At the GGA-PBE level, AlNi (space group R-3m, No. 166) shows a N(E) within ~0.2 eV of E_F of 0.378 states/eV per atom and an average Fermi velocity of 6.555 10⁵ m/s.
According to r²SCAN+rVV10, ordered In₀.₂₅Ga₀.₇₅P (space group R3m, No. 160) ((11-20)-plane biaxial strain: +0.8%) has a harmonic mean of the directional hole effective masses of 0.260 m₀.
According to DFT-LDA, CHfNZr (space group Cm, No. 8) (+1.6% [100] uniaxial strain) has an a of 10.85 angstrom, a lattice parameter b of 3.208 angstrom, a unit-cell edge length c of 9.116 angstrom, a ρ of 10.31 g/cm3, an avg. NN distance r_NN of 2.267 angstrom and a shortest center-to-vertex distance in the C coordination polyhedron of 2.245 angstrom.
According to GGA-PBEsol, Sr3SnTi2O9 (space group Cmmm) has a longest Ti–neighbour distance in the first coordination sphere of 1.982 angstrom.
At the TPSS level, Mo3ReTe8 (space group Pmm2) shows a calculated band gap of 0.0 eV.
At the PBE+D3(BJ) level, wurtzite InP shows a Debye temperature from elastic constants of 288.6 K. When InP (F-43m) is measured, the Debye temperature is 425 K.
According to mBJ, LaBiGa2O6 (space group P4/mmm) (at 3 GPa) (remark: doubtful) has a harmonic mean of the directional hole effective masses of 1.380 m₀.
At the AM05 level, Cu2Cd2N (space group P4/mmm) (remark: doubtful: it relaxed to a cell whose proportions differ from the given one's by over 8%) shows a cell volume per atom of 15 A^3/atom.
According to GFN1-xTB (tight binding), S₄WZr (space group P-6m2, No. 187) (remark: doubtful: it relaxed to a cell whose proportions differ from the given one's by over 8%) has a cell volume per atom of 19 A^3/atom.
According to GGA-PBEsol, ordered Mg₀.₇₅Zn₀.₂₅O (space group P3m1, No. 156) ((11-20)-plane biaxial strain: +3%) has an a of 3.336 angstrom, a unit-cell edge length c of 10.49 angstrom, a ρ of 3.423 g/cm3, an avg. NN distance r_NN of 1.992 angstrom, a shortest center-to-vertex distance in the O coordination polyhedron of 1.982 angstrom and a longest O–neighbour distance in the first coordination sphere of 2.021 angstrom.
At the r²SCAN level, Nb₃O₈W (space group Cmmm, No. 65) ((010)-plane biaxial strain: +2%) shows a cell volume per atom of 12 A^3/atom.
According to rev-vdW-DF2, CoO₆RuSb₂ (space group P4mm, No. 99) (at 1 gigapascals) has a cell volume per atom of 12 A^3/atom.
At the GGA-PBE level, Al₃AsP₂ (space group Pmm2, No. 25) (strained +3.6% in shear between [001] and [100]) shows an effective mass of electrons of 0.31 m₀.
At the r²SCAN level, P₄ScY₃ (space group Pm-3m, No. 221) shows a shear modulus (VRH average) of 64.70 GPa, an isotropic Young's modulus in the Voigt–Reuss–Hill (VRH) scheme of 157.1 GPa, an elastic stiffness constant C11 of 210.1 GPa, an elastic stiffness constant C12 of 32.48 GPa, an elastic stiffness constant C44 of 52.24 GPa and a Hill-averaged Poisson ratio of 0.214.
At the r²SCAN level, GeScBiTe4 (space group I-4m2) (+3% uniaxial strain along [001]) shows an average lateral strain of -0.228 %.
According to r²SCAN, cubic O₃PbTi has a cell volume per atom of 12 A^3/atom. When O3PbTi (P4mm) is measured, the volume is 12.67 Å³/atom (158 K, diffraction).
At the PW91 level, AsCo₃Mn₃P₂ (space group P-62m, No. 189) shows a net spin moment of 1.0 Bohr magnetons per atom.
At the GGA-PBEsol level, CuGaPCl (space group I212121) (+2% biaxial strain in the (100) plane, other dimensions held) shows a ΔE vs. the undeformed cell of 2.901 meV atom⁻¹ and a direction-averaged in-plane stress σ_ip (positive for tension) of 1.696 GPa.
According to r²SCAN, Co3NiCu3Zn (space group P-6m2) (at 4 GPa) has a net spin moment of 0.7 Bohr magnetons per atom.
According to GGA-PBE, FeLiO₇P₂ (space group P2₁, No. 4) (remark: not the ground state; doubtful) has a harmonic mean of the directional hole effective masses of 1.948 m₀.
According to HSE, rutile O₂Ti (space group P4₂/mnm, No. 136) has a calculated direct band gap of 3.209 eV. As measured, O2Ti (P42/mnm) has a smallest direct gap of 3.2 eV (rutile).
According to r²SCAN, ordered AgAl₀.₅In₀.₅Te₂ (space group I-4, No. 82) ((001)-plane biaxial strain: -0.8%) has a ΔE vs. the undeformed cell of 0.577 meV atom⁻¹ and a direction-averaged in-plane stress σ_ip (positive for tension) of -0.352 GPa.
According to GGA-PBE, ordered Na₀.₅Li₀.₅BO₂ (space group C2, No. 5) has a harmonic mean of the directional hole effective masses of 3.106 m₀ and an energy per atom referenced to the I-4-ordered phase with 100% unlike pairs of -2.150 meV atom⁻¹.
At the GGA-PBEsol level, AlGa₂P₃ (space group P3m1, No. 156) shows an a of 3.854 angstrom, a unit-cell edge length c of 9.436 angstrom, a ρ of 3.548 g/cm3 and an avg. NN distance r_NN of 2.357 angstrom.